Calculated properties

ordered Hf0.5Zr0.5Se2 (space group C2/m) by PBE+D3(BJ) => ΔH_f -1.34 eV/atom
CaCO3 (space group Pnma) by DFT (PBE) => ΔH_f -2.29 eV/atom [observed: formation enthalpy -1207 kJ/mol, or -2.502 eV/atom (orthorhombic)]
PtPd5Si3 (space group Amm2) by PW91 (remark: doubtful: it includes the strain energy of another functional's geometry) => ΔH_f -0.67 eV/atom
NbMoSe4 (space group Cm) by r2SCAN+rVV10 (remark: doubtful: it includes the strain energy of another functional's geometry) => ΔH_f -0.85 eV/atom
beta-Si3N4 (space group P63/m) by DFT (PBE) (remark: doubtful: it includes the strain energy of another functional's geometry) => ΔH_f -1.09 eV/atom [observed: formation enthalpy -828 kJ/mol, or -1.226 eV/atom (powder, 298.15 K, fluorine combustion calorimetry)]
MoW2N3 (space group R32) by DFT-LDA (remark: doubtful: it includes the strain energy of another functional's geometry) => ΔH_f -0.84 eV/atom
SnPtSe4 (space group P2/m) by DFT-LDA (remark: doubtful: it includes the strain energy of another functional's geometry) => ΔH_f -0.40 eV/atom
FeGa (space group Pm-3m) by PET-OMat-S (machine-learned potential) => ΔH_f -0.04 eV/atom
wurtz-stannite CdCu2SiSe4 by DFT (PBEsol) => ΔH_f -0.36 eV/atom
HfZr2N3 (space group P-3m1) by PET-OMat-S (machine-learned potential) => ΔH_f -1.82 eV/atom
Bi4Sb2Te7S2, isolated sheet by PET-OMAD-S (machine-learned potential) => ΔH_f -0.19 eV/atom
Mg3ZnSn2O8 (space group R-3m) by MACE-MPA-0 (machine-learned potential) => ΔH_f -2.18 eV/atom